First-principles data

When UAsSe (P4/nmm) is measured, the saturation moment per atom is 0.43 μB (4.2 K, spontaneous moment from easy-axis magnetisation). GGA-PBEsol predicts that UAsSe in P4/nmm has a magnetic moment of 0.7 μB per atom.
r2SCAN meta-GGA gives FeCo7 in Pmmm a magnetic moment of 1.9 μB per atom.